{"formula": "C₆H₁₄N₂", "sg": "P2₁/c", "case": "(001) plane strained biaxially by +2.25%", "xc": "HSE06+D3", "cell volume per atom [Å³/atom]": 8, "measured": "unstrained C6H14N2 (P21/c): volume = 8.56 Å³/atom (170 K, diffraction)"}
{"formula": "CsSiN", "sg": "P4/nmm", "xc": "r²SCAN+SOC", "cell volume per atom [Å³/atom]": 33}
{"formula": "GaMnInBr₆", "sg": "P312", "xc": "LDA", "cell volume per atom [Å³/atom]": 29}
{"formula": "P", "sg": "Pm-3m", "case": "at 5 GPa", "xc": "HSE06+D3(BJ)", "cell volume per atom [Å³/atom]": 13, "measured": "P (Cmce) at ambient pressure: volume = 19.03 Å³/atom (293 K, diffraction)"}
{"formula": "SiGe5O12", "sg": "Cm", "case": "at 1.5 GPa", "xc": "PBEsol", "cell volume per atom [Å³/atom]": 14}
{"formula": "InAg₇", "sg": "Fmmm", "xc": "r2SCAN", "cell volume per atom [Å³/atom]": 18}
{"formula": "Au₂InSb", "sg": "Pm", "xc": "r2SCAN", "cell volume per atom [Å³/atom]": 22}
{"formula": "Ga₇AlP₄Bi₄", "sg": "R3m", "xc": "r2SCAN", "cell volume per atom [Å³/atom]": 26}
{"formula": "BiZnPTe", "sg": "R-3m", "xc": "r²SCAN+D3(BJ)", "cell volume per atom [Å³/atom]": 26}
{"formula": "Mn₂Na₃AsO₆", "sg": "C2/m", "xc": "HSE06", "cell volume per atom [Å³/atom]": 11}
{"formula": "SnCdZn₆Ca₈", "sg": "Cmmm", "xc": "PBEsol", "cell volume per atom [Å³/atom]": 25}
{"formula": "InNi₂CoSb", "sg": "P3m1", "xc": "vdW-DF-cx", "cell volume per atom [Å³/atom]": 15}
{"formula": "PtCo₅NbTi", "sg": "Pmm2", "xc": "r2SCAN", "cell volume per atom [Å³/atom]": 12}
{"formula": "InSc₂Se", "sg": "R3m", "xc": "r2SCAN", "cell volume per atom [Å³/atom]": 23}
{"formula": "BiHfCa₂O₆", "sg": "R3", "case": "uniaxially strained by +2% along [11̄00]", "xc": "MACE-MPA-0 (machine-learned potential)", "cell volume per atom [Å³/atom]": 15}
{"formula": "GaInNSb", "sg": "P3m1", "case": "at p = 6 GPa", "xc": "PBEsol", "cell volume per atom [Å³/atom]": 18}